According to r²SCAN, HfZr3CN3 (R3m) (+1.5% uniaxial strain along [1-100], other dimensions held) has a DOS within ~0.2 eV of E_F of 0.304 states/eV per atom, an energy difference ΔE with respect to the unstrained lattice of 3.809 meV atom⁻¹ and a σ (uniaxial, tension positive) of 6.787 GPa. According to GGA-PBE, CdHg₅S₆ (Pm) (-2.25% (001) biaxial strain) has an energy difference ΔE with respect to the unstrained lattice of 7.455 meV atom⁻¹ and a mean in-plane stress σ_∥ (positive = tensile) of -1.988 GPa. According to LDA, TaSi2 (Fddd) has a Fermi-level density of states of 0.319 states/eV per atom. At the GGA-PBEsol level, EuO₆SrTi₂ (P4/mmm) shows a highest spin moment of any atom of 6.455 Bohr magnetons. At the TPSS level, BiSb3Se4Te2 (Pm) (+3% biaxial strain in the (001) plane) shows a computed E_gap of 0.3 eV. According to PET-OMAD-S (machine-learned potential), GeO₄Zr (Pmn2₁) (+1.5% (100) biaxial strain) has an energy difference ΔE with respect to the unstrained lattice of 5.154 meV atom⁻¹ and a mean in-plane stress σ_∥ (positive = tensile) of 4.890 GPa. At the GFN1-xTB (tight binding) level, As₃B₅N₂ (Imm2) (under 12 GPa pressure) shows a volume of 10 Å3/atom. According to WC, InPdSn₂ (P3̄m1) has a DOS within ~0.2 eV of E_F of 0.408 states/eV per atom and a Fermi velocity averaged over the Fermi surface of 7.383 10⁵ m/s. At the MEAM (force field) level, Pt2Mo-type Ni₂V (Immm) (under uniaxial strain of +3% in the [100] direction) shows an energy difference ΔE with respect to the unstrained lattice of 6.120 meV atom⁻¹ and a σ (uniaxial, tension positive) of 5.298 GPa. At the GGA-PBEsol level, chalcopyrite AgGaS₂ (I4̄2d) (under 1 GPa pressure) shows a volume of 21 Å3/atom. In the lab, AgGaS2 (I-42d) at ambient pressure shows a volume of 21.30 Å³/atom (diffraction). According to r2SCAN+D3(BJ), a sheet of Zn2PBr (remark: doubtful) has an E_vac − E_CBM of 3.7 eV. At the GGA-PBE level, O₉Pb₃SnTi₂ (Cm) (remark: doubtful) shows an average electron effective mass of 0.90 mₑ. At the PET-OMat-S (machine-learned potential) level, 51R-CSi (+1.5% (0001) biaxial strain) shows an energy difference ΔE with respect to the unstrained lattice of 8.062 meV atom⁻¹ and a mean in-plane stress σ_∥ (positive = tensile) of 7.970 GPa. According to WC, MgSb₂Si (R3̄m) (remark: doubtful: it includes the strain energy of another functional's geometry) has a total-energy difference E − E_Pna21 of 43.67 meV atom⁻¹. According to GFN1-xTB (tight binding), ordered Sn₀.₁₂₅Si₀.₃₇₅Ge₀.₅ (P4̄m2) (under uniaxial strain of +0.8% in the [001] direction) (remark: without LO-TO splitting) has a highest optical phonon frequency at Γ of 341 1/cm. At the r2SCAN+rVV10 level, Co₂HfO₈W (Amm2) (remark: not the ground state) shows a highest spin moment of any atom of 2.799 Bohr magnetons. According to GGA-PBEsol, Cd₆SeTe₅ (P3m1) has a hole effective mass m_h* harmonically averaged over directions of 0.137 mₑ. According to GGA-PBE, TlHg3O2 (Pmma) has a DOS within ~0.4 eV of E_F of 0.118 states/eV per atom. At the PBEsol+U level, ordered SrZr₀.₅Ti₀.₅O₃ (P4mm) shows a computed minimum vertical band gap of 2.790 eV. At the LDA level, CrN₃TaW (P3m1) shows a DOS within ~0.2 eV of E_F of 0.613 states/eV per atom. According to PBE+U, Ca₄Cr₆O₁₆W (C2) has a volume of 17 Å3/atom. At the PET-OMat-S (machine-learned potential) level, Sr2HfZrN4 (C2/m) (+4.5% uniaxial strain along [100]) shows an energy difference ΔE with respect to the unstrained lattice of 25.36 meV atom⁻¹ and a σ (uniaxial, tension positive) of 12.28 GPa. According to GGA-PBE, Cu₂P₂Si (Pmmm) has a volume of 16 Å3/atom. According to r2SCAN+rVV10, ordered GaSe₀.₅S₀.₅ (P6̄m2) has a hole effective mass m_h* harmonically averaged over directions of 0.388 mₑ. According to LDA, ordered RuGe₀.₂₅Sn₀.₇₅ (R3) has an E_f of -0.1 eV per atom. According to PBE+D3(BJ), Pt₃Se₈V (P3̄m1) (+2% strain along the [11̄00] axis, no transverse cell relaxation) has a magnetization M of 0.1 μB per atom. At the MACE-MPA-0 (machine-learned potential) level, AuAlSe2 (P3m1) shows an E_f of -0.3 eV per atom. According to r2SCAN+D3(BJ), Al4PAs3 (Pmm2) (+1% biaxial strain in the (001) plane) has a hole effective mass m_h* harmonically averaged over directions of 0.317 mₑ, an energy difference ΔE with respect to the unstrained lattice of 1.654 meV atom⁻¹ and a mean in-plane stress σ_∥ (positive = tensile) of 1.212 GPa. At the r2SCAN+D3(BJ) level, α-Ta shows a bulk modulus B of 208 GPa. In the lab, it shows a bulk modulus of 200 GPa (298 K, isothermal). At the GGA-PBE level, Fe2Mo (P63/mmc) (remark: doubtful) shows a DOS within ~0.4 eV of E_F of 1.203 states/eV per atom and a highest spin moment of any atom of 1.038 Bohr magnetons. At the MACE-MPA-0 (machine-learned potential) level, Al₄Mg (I4/mmm) shows a volume of 18 Å3/atom. At the EAM (force field) level, ordered W₀.₂₅Mo₀.₇₅ (C2/m) (-1% (010) biaxial strain) shows an energy difference ΔE with respect to the unstrained lattice of 4.960 meV atom⁻¹ and a mean in-plane stress σ_∥ (positive = tensile) of -5.128 GPa.